DFT results

| Crystal | Space group | Theory | Formation energy [eV per atom] | measured |
|---|---|---|---|---|
| NaMnCrBr6 | R3 | r2SCAN+U | -1.17 | - |
| rhombohedral CsLiZn3Se4 (cesium lithium zinc selenide) | R3m | DFT (r2SCAN) | -1.01 | - |
| tetragonal Li4Lu3YO8 (lithium lutetium yttrium oxide) | P-4m2 | DFT (r2SCAN) | -3.17 | - |
| tetragonal TlCuSe (thallium copper selenide) | P4/nmm | r2SCAN+rVV10 | -0.29 | formation enthalpy = -81.37 kJ/mol (298 K, EMF of cells with a Cu+ solid electrolyte) |
| hexagonal Y-Ru-Al compound Y3RuAl5 | P-62m | DFT (r2SCAN) | -0.58 | - |
| orthorhombic HfP2S6 | Fdd2 | r2SCAN+rVV10 | -0.78 | - |
| Li2GeTeO6 | R3 | DFT (r2SCAN) | -1.68 | - |
| monoclinic bismuth ferrite | P2/c | DFT (r2SCAN) | -1.42 | - |